Computed values

Calculations on CaZnSi₂N₄ (#82) with WC yield a ΔE_f of -1.28 eV atom⁻¹. Calculations on LiIO3 (P63) (at 5 GPa) with r2SCAN meta-GGA yield a κ_l,avg (300 K) of 4.401 W/(m K), a κ_lat ⊥ c at 300 K of 4.154 W/(m K), a phonon thermal conductivity along the c-axis at 300 K of 4.894 W/(m K) and an isotopically pure lattice thermal conductivity κ_pure at 300 K, averaged over x, y and z of 4.409 W/(m K). Experimentally, LiIO3 (P63) at ambient pressure has a thermal conductivity of 1.27 W/(m K) (in the basal plane, 298 K). Experimentally, LiIO3 (α, P63) at ambient pressure has a thermal conductivity of 0.65 W/(m K) (single crystal, along c). Calculations on Hf₂ZrTiSi₂ (#42) with r²SCAN+SOC yield a V/N of 18.0 Å3/atom. With GGA-PBEsol, we obtain for Ti₂Pd₂GeSi (#160) (+1.2% biaxial strain parallel to (0001)) a frequency of the lowest Γ-point optical mode (negative values denote imaginary frequencies) of 62.30 cm⁻¹. Calculations on Fr₂PdPtH₄ (#38) with HSE06 hybrid DFT yield a ΔE_f of -0.38 eV atom⁻¹. With HSE06 hybrid DFT, we obtain for Nb₂Mn₃Sn (#166) (cell parameters taken from Nb₂Mn₃Ge) a density of electronic states g(E) within roughly 0.2 eV on either side of the Fermi level of 0.527 states/eV per atom, a spin polarization near the Fermi level of -14.92 % and a maximum site-projected spin moment of 4.019 Bohr magnetons. Calculations on WFe₃Si₂ (#123) (under uniaxial strain of +1.5% in the [100] direction) with HSE06 hybrid DFT yield a V/N of 10.9 Å3/atom. Calculations on CsRb₃Sr₂Ca₂As₄ (#42) with r²SCAN+D3(BJ) (remark: doubtful: it includes the strain energy of another functional's geometry) yield an excess enthalpy over a mechanical mixture of P4̄m2 Rb₂SrCaAs₂ and P4̄m2 Cs₂SrCaAs₂ of 1.894 meV atom⁻¹. With revTPSS, we obtain for Be (P63/mmc) (+3.6% shear strain between [0001] and [11-20]) a density of electronic states g(E) within roughly 0.2 eV on either side of the Fermi level of 0.069 states/eV per atom, an unscreened plasma energy averaged over polarisation directions of 5.817 eV, a (ρλ)_avg over directions of 18.62 10⁻¹⁶ Ω m², an energy relative to the unstrained structure of 5.561 meV atom⁻¹ and a tangential stress of 6.263 GPa. Calculations on GaAl7N8 (Cmmm) (+1% biaxial strain in the (001) plane) with r2SCAN meta-GGA yield a frequency of the lowest Γ-point optical mode (negative values denote imaginary frequencies) of 180.9 cm⁻¹, a κ_l,avg (300 K) of 28.17 W/(m K) and an isotopically pure lattice thermal conductivity κ_pure at 300 K, averaged over x, y and z of 28.30 W/(m K). With PET-OMat-S (machine-learned potential), we obtain for MgSn₄Se₅ (#166) (+0.5% biaxial strain parallel to (0001)) a V/N of 26.6 Å3/atom. Calculations on FeCuZn₆ (#123) with SevenNet-0 (machine-learned potential) (remark: not the ground state) yield an arithmetic mean of the Voigt and Reuss shear moduli of 19.58 GPa, an isotropic Young's modulus in the Voigt–Reuss–Hill (VRH) scheme of 55.26 GPa, a stiffness matrix element C11 of 125.6 GPa, a stiffness matrix element C12 of 98.64 GPa, a stiffness matrix element C13 of 93.13 GPa and a stiffness matrix element C33 of 116.9 GPa. Calculations on Ga₃PSb₂ (#25) with PET-OMat-S (machine-learned potential) yield a ΔE_f of -0.19 eV atom⁻¹. With PET-OMat-S (machine-learned potential), we obtain for Zr₄AlSn (#97) a V/N of 22.0 Å3/atom. With PET-MAD-S 1.6 (machine-learned potential), we obtain for BeHgGe2As4 (I-42m) a stiffness matrix element C44 of 48.95 GPa, an isotropic Poisson ratio (VRH) of 0.262, a polycrystalline longitudinal elastic wave velocity v_l of 4.386 km s⁻¹, a transverse wave speed c_T in a polycrystalline solid of 2.491 km s⁻¹ and a Debye temperature from elastic wave velocities of 292.1 K. Calculations on VW (#227) (cell parameters taken from TaW) with PET-OMAD-S (machine-learned potential) yield a frequency of the lowest Γ-point optical mode (negative values denote imaginary frequencies) of 142.4 cm⁻¹. With HISS, we obtain for Zn₂BiSbO₆ (#148) a bulk modulus B of 163 GPa. Calculations on KICl₂ (potassium dichloroiodate) (#194) with r²SCAN+D3(BJ)-ATM yield a static k value of 5.2. Calculations on 33R-silicon carbide (+3% biaxial strain parallel to (0001)) with GGA-PBEsol (remark: without LO-TO splitting) yield a highest optical phonon frequency at Γ of 917 cm⁻¹. Experimentally, unstrained SiC (3-layer polytype, F-43m) has a highest zone-centre phonon of 795 cm⁻¹ (Raman). Calculations on ZnPbP₂ (#122) with PET-MAD-S 1.6 (machine-learned potential) yield a V/N of 23.9 Å3/atom. With r²SCAN+D3(BJ), we obtain for NbWSSe3 (P3m1) (-0.8% biaxial strain in the (0001) plane) a V/N of 20.3 Å3/atom. Calculations on HfZr₄VN₆ (#156) with HSE06 hybrid DFT (remark: not the ground state; doubtful: it includes the strain energy of another functional's geometry) yield a ΔE_f of -1.66 eV atom⁻¹. Calculations on CaAl₂S₄ (calcium thioaluminate) (#111) with GGA-PBEsol yield a ΔE_f of -1.31 eV atom⁻¹. With HSE06 hybrid DFT, we obtain for FeNi₅ (#65) (remark: without LO-TO splitting) a highest optical phonon frequency at Γ of 283 cm⁻¹.